First-principles data

crystal & space group & method & remark & result & experimental value \\
\hline
Ba9Ni & R3m & DFT-r2SCAN & - & formation enthalpy -0.02 eV per atom & - \\
YF3 & I-4 & DFT-r2SCAN & - & density 4.98 g/cm^3; ΔE vs. competing phases 94 meV atom⁻¹; E_coh 6.08 eV per atom & YF3 (Pnma): density = 5.07 g/cm³, cohesive energy = 6.14 eV per atom (heats of formation) \\
Cs2CdBr2Cl2 & P21/m, #11 & r²SCAN+rVV10 & - & magnetic moment 0.00 μB per atom & - \\
BaBiO2Br & Cmcm & DFT-HSE06 & - & computed smallest valence-to-conduction band separation at the same k-point 4.27 eV; density 6.47 g/cm^3; ΔE vs. competing phases -81 meV atom⁻¹ & - \\
Li3Ni2RuO6 & C2/m, #12 & DFT-r2SCAN & the magnetic order is undecided & maximum magnetic moment on an individual atom 1.54 μ_B; net magnetization 0.00 T; FM stabilisation energy against the most favourable competing order -39 meV per magnetic atom & - \\
Cs2MgPd2Se4 & Fmmm & HSEsol & - & computed bandgap energy 1.58 eV & - \\
CrCl3 & C2/m & r²SCAN+rVV10 & - & average volume per atom 22.2 A^3/atom & CrCl3 (P3212): volume = 22.60 Å³/atom (diffraction) \\
FeAlO2(OH)2 & Cc, #9 & r²SCAN+U & - & formation enthalpy -1.99 eV per atom & - \\
Mn2FeBe3 & R-3m, #166 & DFT-r2SCAN & - & formation enthalpy -0.13 eV per atom & - \\
Sc2TeO6 & P42/mnm, #136 & DFT-r2SCAN & - & average volume per atom 11.8 A^3/atom & - \\
CsAlF4 & P-62m, #189 & DD-r²SCANH with spin-orbit coupling & - & computed bandgap energy 12.85 eV & - \\
CsPaSe3 & Pm-3m & r²SCAN+rVV10 & - & density 6.02 g/cm^3 & - \\